Computed values

triclinic HfCCl₈ (P-1, no. 2) was studied in r2SCAN+rVV10, where its calculated band-gap energy equals 4.17 eV.
cubic Sn₃As₄ (P-43m, no. 215) was studied in hybrid DFT (HSE06), where its calculated band-gap energy equals 1.09 eV.
Within r2SCANh, tetragonal Na₂MgPdH₄ (P4/mmm, no. 123) is found to have a calculated band-gap energy of 0.34 eV.
K3HgCd2Sb3 (P-62m) was studied in HSEsol, where its calculated band-gap energy equals 0.28 eV.
Within DFT (r2SCAN), trigonal GdAl₂Ge₂ (P-3m1, no. 164) is found to have a calculated band-gap energy of 0.00 eV.
Within hybrid DFT (HSE06), orthorhombic Li₂MnS₂ (I2₁2₁2₁, no. 24) is found to have a calculated band-gap energy of 3.91 eV.
PdCl3 (C2/m) was studied in hybrid DFT (HSE06), where its calculated band-gap energy equals 0.26 eV.
rhombohedral Tl₃FeF₆ (R-3, no. 148) was studied in DFT (PBE), where its calculated band-gap energy equals 1.44 eV.
rhombohedral Mn₂(CN₂)N (R-3m, no. 166) was studied in DFT (r2SCAN), where its calculated band-gap energy equals 0.00 eV.
tetragonal La₃Cr₂N₆ (I4/mmm, no. 139) (spin polarization neglected) was studied in DFT (PBE), where its calculated band-gap energy equals 0.00 eV.
Within DD-r2SCANH with spin-orbit coupling, triclinic Lu₂HfO₅ (P-1, no. 2) is found to have a calculated band-gap energy of 6.69 eV.
Within DD-r2SCANH, orthorhombic Be(BF₄)F (P2₁2₁2₁, no. 19) is found to have a calculated band-gap energy of 15.80 eV.
Within DFT (r2SCAN), tetragonal K₃Mo₂NF₆ (I4/mmm, no. 139) is found to have a calculated band-gap energy of 1.25 eV.
Within DD-r2SCANH, AlP2O5N (Fmm2) is found to have a calculated band-gap energy of 9.79 eV.
triclinic MgAuF₅ (P-1, no. 2) was studied in hybrid DFT (HSE06), where its calculated band-gap energy equals 4.45 eV.
monoclinic LiMnMo₂O₈ (C2/m, no. 12) was studied in r2SCAN+U, where its calculated band-gap energy equals 1.53 eV.
Within r2SCAN+D4, triclinic C₂H₄OBr₂ (P-1, no. 2) (spin polarization neglected) is found to have a calculated band-gap energy of 2.15 eV.
cubic Ba₂FeCl₆ (Fm-3m, no. 225) was studied in DFT (PBE), where its calculated band-gap energy equals 0.29 eV.
triclinic CaCu(CO₃)₂ (P-1, no. 2) was studied in DFT (r2SCAN), where its calculated band-gap energy equals 1.47 eV.
Within hybrid DFT (HSE06), cubic Rb₂AgLuCl₆ (Fm-3m, no. 225) is found to have a calculated band-gap energy of 5.06 eV.
PuSI (Pmmn) was studied in r2SCAN+rVV10, where its calculated band-gap energy equals 0.13 eV.
orthorhombic Cs₂O₂ (Immm, no. 71) was studied in hybrid DFT (HSE06), where its calculated band-gap energy equals 3.14 eV.
Within hybrid DFT (HSE06), monoclinic Tl₄ZrO₄ (C2/m, no. 12) is found to have a calculated band-gap energy of 2.07 eV.
Within DFT (PBE), EuRe2B6 (Cmmm) is found to have a calculated band-gap energy of 0.00 eV.
Within hybrid DFT (HSE06), orthorhombic Cs₆AgSbTe (Imm2, no. 44) is found to have a calculated band-gap energy of 0.92 eV.
Within DFT (r2SCAN), FrRaBiThO6 (P42/mmc) is found to have a calculated band-gap energy of 1.78 eV.
Within hybrid DFT (HSE06), double perovskite Ba2ScTaO6 (Fm-3m) is found to have a calculated band-gap energy of 4.70 eV. In experiments on it, the band gap is 4.66 eV (powder, diffuse reflectance).
BaSr2UO6 (Pc) was studied in hybrid DFT (HSE06), where its calculated band-gap energy equals 4.17 eV.
Within DFT (r2SCAN), KLaMg4P4 (P2/c) is found to have a calculated band-gap energy of 1.51 eV.
Within DFT (r2SCAN), tetragonal La₂Ti₂O₅Te₂ (I4/mmm, no. 139) is found to have a calculated band-gap energy of 0.00 eV.
Within DFT (PBE), Ruddlesden–Popper KLaTiO₄ is found to have a calculated band-gap energy of 2.40 eV. Measurements on it find a band gap of 4.09 eV (powder).
Within hybrid DFT (HSE06), orthorhombic RbNa₂H₃ (Immm, no. 71) is found to have a calculated band-gap energy of 4.05 eV.